{"compound": "CsTmZnTe3", "space_group": "Cmcm", "system": "on the r2SCAN+rVV10 structure", "method": "r2SCAN0", "remark": "4f levels left out", "computed E_gap [eV]": 2.98}
{"compound": "platinum(IV) selenide", "space_group": "P-3m1, No. 164", "method": "vdW-DF2", "remark": "the same as without the splitting, since it is a metal in vdW-DF2", "frequency of the highest optical mode at Γ with LO–TO splitting [cm-1]": 199}
{"compound": "perovskite OsNaO3", "method": "revPBE", "spin moment per Os atom [μB]": 0.81, "lab value": "ordered moment = 1 μB (perovskite, for Os)"}
{"compound": "LuCd4O10B3", "space_group": "Cm, No. 8", "system": "with r2SCAN cell and atomic positions", "method": "HSE06 with spin-orbit coupling", "computed minimum direct energy gap [eV]": 3.86}
{"compound": "YbFe2O4", "space_group": "R-3m", "method": "revPBE+D3", "remark": "D3 may have made this false", "volume per atom [Å³/atom]": 12.3, "lab value": "volume = 12.33 Å³/atom (diffraction)"}
{"compound": "zinc-blende CuCl", "space_group": "F-43m", "method": "PBEsol", "a [angstrom]": 5.290, "lab value": "a = 5.406 Å (γ, cubic, 298 K)"}
{"compound": "Mo3Ni2O8", "space_group": "P63mc, No. 186", "method": "PBE", "heat of formation [eV per atom]": -1.53}
{"compound": "triclinic thallium antimony disulfide", "method": "B3LYP", "remark": "it relaxed far from the starting structure", "computed E_gap [eV]": 2.65, "lab value": "band gap = 1.54 eV (300 K, indirect, electroabsorption)"}